Simulation summary

Q: What does vdW-DF-cx give for PbFeO(BO3) in Pnma (remark: in its own antiferromagnetic order)?
A: The net magnetization is 0.0 μ_B/atom.

Task: estimate the optB88-vdW result for molybdenum germanide (Mo5Ge3) in P63/mcm.
Answer: net magnetization 0.0 μ_B/atom

Task: estimate the r2SCAN0 result for CsCl-type RuAl.
Answer: net magnetization 0.1 μ_B/atom

Q: What does r2SCAN+D3 give for B2 HfRu in Pm-3m?
A: The net magnetization is 0.0 μ_B/atom.

Task: estimate the rVV10 result for lutetium iron oxide (LuFe2O4) in R-3m (remark: in its own antiferromagnetic order).
Answer: net magnetization 0.0 μ_B/atom
Measurements on it find a saturation moment per atom of 0.4143 μB (charge-ordered layered rhombohedral-derived, magnetisation).

Q: What does RPBE give for cobalt sulfide (CoS2) in Pa-3?
A: The net magnetization is 0.3 μ_B/atom.
In experiments on it, the saturation moment per atom is 0.3033 μB (pyrite, single crystal, magnetometry).

Task: estimate the HSEsol result for Fe2P-type Pd2Si.
Answer: net magnetization 0.0 μ_B/atom

Q: What does r2SCAN0 give for Ni2TiSn intermetallic in Fm-3m?
A: The net magnetization is 0.1 μ_B/atom.

Q: What does revPBE give for Mo in Im-3m?
A: The net magnetization is 0.0 μ_B/atom.

Task: estimate the HSE06+D3 result for spherocobaltite (CoCO3) (remark: D3 may have made this false; in its own antiferromagnetic order).
Answer: net magnetization 0.0 μ_B/atom

Q: What does r2SCAN+rVV10 give for alpha-Sc?
A: The net magnetization is 0.7 μ_B/atom.

Q: What does rev-vdW-DF2 give for Heusler Ru2MnGa in Fm-3m (remark: in its own antiferromagnetic order)?
A: The net magnetization is 0.0 μ_B/atom.

Q: What does revTPSS give for alpha-NiS (remark: in its own antiferromagnetic order)?
A: The net magnetization is 0.0 μ_B/atom.

Q: What does r2SCAN+rVV10 give for rock salt NbC?
A: The net magnetization is 0.0 μ_B/atom.

Q: What does BLYP give for jamesonite (Pb4FeSb6S14) (remark: it relaxed far from the starting structure; in its own antiferromagnetic order)?
A: The net magnetization is 0.0 μ_B/atom.

Task: estimate the r2SCAN+U result for inverse spinel NiFe2O4 in Imma.
Answer: net magnetization 0.3 μ_B/atom
Experimentally, NiFe2O4 (spinel, Fd-3m) has a saturation moment per atom of 0.314 μB.

Q: What does BEEF-vdW give for full-Heusler Co2MnSn?
A: The net magnetization is 1.3 μ_B/atom.
When it is measured, the saturation moment per atom is 1.27 μB.

Q: What does hybrid DFT (HSE06) give for spinel CuRh2S4?
A: The net magnetization is 0.1 μ_B/atom.

Q: What does DFT (PBEsol) give for manganocolumbite (MnNb2O6) (remark: in its own antiferromagnetic order)?
A: The net magnetization is 0.0 μ_B/atom.

Task: estimate the MS2 result for B19 TiPd in Pmma.
Answer: net magnetization 0.0 μ_B/atom

Q: What does SCAN give for cubic GaMo4S8?
A: The net magnetization is 0.1 μ_B/atom.

Q: What does r2SCAN+D4 give for alpha-CoI2 in P-3m1 (remark: in its own antiferromagnetic order)?
A: The net magnetization is 0.0 μ_B/atom.

Task: estimate the r2SCAN0 result for Fe2MnGa intermetallic in Fm-3m (remark: in its own antiferromagnetic order).
Answer: net magnetization 0.0 μ_B/atom

Task: estimate the r2SCANh result for Ni3TeO6 in R3 (remark: in its own antiferromagnetic order).
Answer: net magnetization 0.0 μ_B/atom

Task: estimate the vdW-DF3-opt2 result for cubic perovskite KMnF3 in Pm-3m (remark: in its own antiferromagnetic order).
Answer: net magnetization 0.0 μ_B/atom

Task: estimate the DFT (r2SCAN) result for perovskite NaOsO3 (remark: in its own antiferromagnetic order).
Answer: net magnetization 0.0 μ_B/atom

Q: What does r2SCANh give for spinel CdCr2Se4?
A: The net magnetization is 0.9 μ_B/atom.
Measurements on it find a saturation moment per atom of 0.8543 μB (magnetometry).

Task: estimate the vdW-DF-cx result for Fe2CoGa in F-43m.
Answer: net magnetization 1.3 μ_B/atom
Experiment gives Fe2CoGa (L2_1, Fm-3m) a saturation moment per atom of 1.27 μB.

Task: estimate the r2SCANh result for LaFe4Sb12 in Im-3.
Answer: net magnetization 0.0 μ_B/atom

Q: What does LAK give for ilmenite FeTiO3 in R-3?
A: The net magnetization is 0.8 μ_B/atom.

Task: estimate the RPBE result for alpha-MnMoO4 (remark: in its own antiferromagnetic order).
Answer: net magnetization 0.0 μ_B/atom

Task: estimate the DFT (PBEsol) result for Ce7Ni3 intermetallic in P63mc (remark: it relaxed far from the starting structure).
Answer: net magnetization 0.0 μ_B/atom